Simulation summary

Co4Pt3 (I4/mmm) / LDA / density of states within about 0.2 eV of the Fermi energy: 1.089 states/eV per atom / spin polarisation near the Fermi level: -45.21 % / largest on-site spin moment: 1.751 μ_B
CuAlSSe (Pc), 50% unlike-species pairs, P1 ordering / SevenNet-l3i5+D3(BJ) (machine-learned potential) / incompressibility: 77 GPa
TiIr (P4/mmm), +1.6% uniaxial strain along [110] / LDA / V/N: 14.4 Å^3/atom [experimental value: unstrained TiIr (P4/mmm): volume = 14.74 Å³/atom (diffraction)]
Co6Al5Si (Cmmm) / r2SCAN (remark: doubtful) / E_form: -0.54 eV atom⁻¹
CoPtPd6Si8 (Pm) / MACE-MPA-0 (machine-learned potential) / V/N: 14.4 Å^3/atom
In2Al4N5As (P3m1) / r2SCAN / volumetric mass density: 4.861 g/cm3 / mean nearest-neighbour (NN) spacing: 1.960 Å / cell parameter a: 3.370 Å / cell length c: 16.76 Å / d_avg (In site to first-shell neighbours): 2.128 Å
SbSe2 (C2/m) / evGW0@PBEsol / calculated smallest direct gap: 1.329 eV
BaAuCu2 (R-3m) / HSE06 (remark: without LO-TO splitting) / ω_max(Γ): 165 cm⁻¹
SnGe5Se5Te (P2/m) / PBEsol / E_form: -0.24 eV atom⁻¹
MgZnS2 (P-4m2) / evGW0@PBEsol / calculated band-gap energy: 4.22 eV
AgAlSeSO8 (C2/m), 0% unlike-species pairs, C2/m ordering / r2SCAN (remark: doubtful: it relaxed to a cell whose proportions differ from the given one's by over 8%) / E_form: -1.47 eV atom⁻¹
LuBiH2O2S2 (Pm), at the lattice parameters of YLuH2O2S2 / HSE06 / mean nearest-neighbour (NN) spacing: 1.736 Å / mean Bi-site bond distance (CN = 3): 2.492 Å
Ti6PtIn (Pm-3), under 1.5 GPa / rev-vdW-DF2 / V/N: 16.5 Å^3/atom
W2Ag (Fmmm) / r2SCAN+rVV10 / V/N: 16.1 Å^3/atom
Co2NiAl (P4/mmm) / rev-vdW-DF2 / density of states within about 0.2 eV of the Fermi energy: 1.233 states/eV per atom / average electron speed at the Fermi level: 1.879 10⁵ m/s / spin polarisation near the Fermi level: -70.20 % / largest on-site spin moment: 1.275 μ_B
BaGa2Te4 (Cccm) / PET-OMat-S (machine-learned potential) / modulus of rigidity (Hill average): 11.01 GPa / Young's modulus (Voigt–Reuss–Hill average): 27.44 GPa / VRH Poisson's ratio: 0.246 / speed of sound (longitudinal, polycrystalline): 2.540 km/s / aggregate shear-wave velocity VS: 1.475 km/s / θD from elastic constants: 146.4 K
Pt5Ag (P-62m) / optB88-vdW / V/N: 16.2 Å^3/atom
ordered Si0.5Ge0.5 (P-3m1) / LDA / calculated band-gap energy: 0.36 eV [experimental value: Si0.5Ge0.5 (alloy, amorphous): optical gap = 1.45 eV (film, hydrogenated a-Si,Ge:H, about 50 at.% Ge, glow discharge, Tauc plot)]
PuAl3 (R-3m), +1.2% uniaxial strain along [11-20] / PBEsol (remark: not the ground state) / total magnetic moment per atom: 1.35 Bohr magnetons per atom
IrTaO4 (P2/c) / PBEsol / incompressibility: 243 GPa
BaCaSnBiO6 (F-43m), under 3 GPa / OFR2 / V/N: 14.6 Å^3/atom
Ge3S4Se2, free-standing 2D crystal, at the lattice parameters of Sn3S4Se2 / PBEsol / electron affinity (EA): 6.01 eV
MgV2B6 (P6/mmm) / r2SCAN / E_form: -0.56 eV atom⁻¹
ordered Cd0.2Hg0.4Zn0.4S (R3m) / Stillinger-Weber (force field) / V/N: 22.8 Å^3/atom